Simulation summary

Calculations on ordered Sn0.5Ge0.25Si0.25 [P3m1, No. 156] with PET-MAD-S 1.6 (machine-learned potential) yield a shear modulus (Hill average) of 28.97 GPa, a Young's modulus (Hill average) of 73.78 GPa, an elastic constant C11 of 96.67 GPa, an elastic constant C12 of 39.14 GPa, an elastic constant C13 of 25.69 GPa and an elastic constant C33 of 113.5 GPa. Calculations on GeO [Cmce, No. 64] with LDA yield a mean electron effective mass of 0.34 electron masses. With PBE, we obtain for rock-salt ZrC [Fm-3m] a density of states within about 0.2 eV of the Fermi level of 0.153 states/eV per atom and a mean Fermi velocity of 5.609 10⁵ m/s. Calculations on Sb3GaPAs3 [Pmm2, No. 25] (at the lattice parameters of In3GaPAs3) with LDA yield a density of states within about 0.2 eV of the Fermi level of 0.356 states/eV per atom. With LDA, we obtain for Sr2Mn2O5 [P4/mmm, No. 123] ((100)-layered antiferromagnetic order) a density of states within about 0.2 eV of the Fermi level of 0.140 states/eV per atom, a largest spin moment on one atom of 2.654 μB and an energy relative to the ferromagnetic start of -147.9 meV per Mn atom. Measurements on Sr2Mn2O5 (Pbam) find an ordered moment of 3.44 μB (for Mn, at 20 K, by neutron diffraction, on a powder). With LDA, we obtain for ordered Ta0.25Nb0.75As0.5P0.5 [Cm, No. 8] (ε_biax = +2% in the (001) plane) a calculated band gap of 0.00 eV. With PBE, we obtain for θ-Al2O3 [C2/m] (+2% biaxial strain in the (001) plane) a volume of 9.9 Å³ per atom. Experimentally, unstrained Al2O3 (C2/m) has a volume of 9.37 Å³/atom (diffraction). With PBE+D3(BJ), we obtain for TlGaSeTe [P-6m2, No. 187] (uniaxial strain ε = -1.5% along [1-100]) a lattice constant a of 4.054 Å, a lattice constant c of 16.55 Å, a density of 6.717 g/cm³, a mean distance to the nearest neighbour of 2.682 Å, a shortest distance from Se to its first shell of neighbours of 2.556 Å and a longest distance from Se to its first shell of neighbours of 2.574 Å. With PET-MAD-S 1.6 (machine-learned potential), we obtain for Zr2NbN3 [Immm] (-1.2% biaxial strain in the (001) plane) a volume of 11.6 Å³ per atom. With PBE+U, we obtain for Ca2Ni2Ta3O10 [Fmm2] a largest spin moment on one atom of 0.970 μB. With PBE, we obtain for ordered Sc0.8Al0.2N [I4/mmm, No. 139] (uniaxial strain ε = -2% along [100]) an energy relative to the unstrained cell of 5.615 meV/atom and a uniaxial stress, positive in tension of -8.062 GPa. Calculations on NbW [I4_1/amd, No. 141] (under biaxial strain of -3% in the (110) plane, other dimensions fixed) with PBE yield a density of states at the Fermi level of 0.589 states/eV per atom, an energy relative to the unstrained cell of 55.57 meV/atom and a mean in-plane stress, positive in tension of -18.50 GPa. Calculations on GaVO4 [Cmmm, No. 65] with GW (G0W0 from PBE) yield a calculated band gap of 1.52 eV. With r2SCANh, we obtain for ordered K0.5Li0.5HTe [Pm, No. 6] a calculated band gap of 3.25 eV. With PBE, we obtain for ordered In0.5Ga0.5As0.5P0.5 [Pmm2, No. 25] a density of 4.826 g/cm³, a mean distance to the nearest neighbour of 2.485 Å, a lattice constant a of 4.108 Å, a lattice constant b of 4.136 Å, a lattice constant c of 5.881 Å and a mean distance from the P site to its 4 nearest neighbours of 2.503 Å. With EAM (force field), we obtain for Al [Fm-3m, No. 225] (uniaxial strain ε = -2% along [111]) a volume of 16.3 Å³ per atom. In experiments on unstrained Al (Fm-3m), the volume is 16.60 Å³/atom (diffraction).